Simulation summary

At the rVV10 level, rhombohedral Fe2Sb3 in R-3c (+1.5% biaxial strain in the (0001) plane, other dimensions held) shows a density of states within about 0.2 eV of the Fermi level of 0.911 states/eV per atom, a spin polarisation near the Fermi level of -17.26 % and a largest spin moment on one atom of 0.890 μB. According to MS-PBEl, cubic MgFeMnV in F-43m (remark: doubtful) has a density of states within about 0.2 eV of the Fermi level of 0.674 states/eV per atom, a mean Fermi velocity of 3.255 10⁵ m/s, a spin polarisation near the Fermi level of -17.67 % and a largest spin moment on one atom of 3.570 μB. According to PBEsol+D3, tetragonal ordered SrZn2Ge0.5Si1.5 in P-4m2 (+1% biaxial strain in the (001) plane) has a density of states within about 0.2 eV of the Fermi level of 0.218 states/eV per atom. At the PBEsol level, full-Heusler Ru2MnSb shows a density of states within about 0.2 eV of the Fermi level of 0.652 states/eV per atom, a mean Fermi velocity of 2.788 10⁵ m/s, a spin polarisation near the Fermi level of 95.26 %, a largest spin moment on one atom of 3.429 μB, a magnetocrystalline anisotropy (positive for an easy axis) of 0.000 meV/atom and a magnetocrystalline anisotropy per volume (positive for an easy axis) of 0.000 MJ/m³. In the lab, Ru2MnSb (Fm-3m) shows an ordered moment of 4.4 μB (for Mn, neutron diffraction). According to PBEsol, trigonal AlGa2N2P in P3m1 (at 5 GPa) has a density of states within about 0.2 eV of the Fermi level of 0.105 states/eV per atom. At the PBEsol level, hexagonal HfO in P-62m shows a density of states within about 0.2 eV of the Fermi level of 0.034 states/eV per atom, a shear modulus (Hill average) of 135.0 GPa, a Young's modulus (Hill average) of 337.7 GPa, an elastic constant C11 of 390.1 GPa, an elastic constant C12 of 116.7 GPa and an elastic constant C13 of 157.5 GPa. According to r2SCAN, rhombohedral Cd2BaLi2Ge2 in R-3m (+2% uniaxial strain along [1-100]) has a density of states within about 0.2 eV of the Fermi level of 0.211 states/eV per atom, an energy relative to the unstrained cell of 2.297 meV/atom and a uniaxial stress, positive in tension of 1.723 GPa. At the HSE06 level, Ru7PtNi2 in P3m1 shows a density of states within about 0.2 eV of the Fermi level of 0.727 states/eV per atom.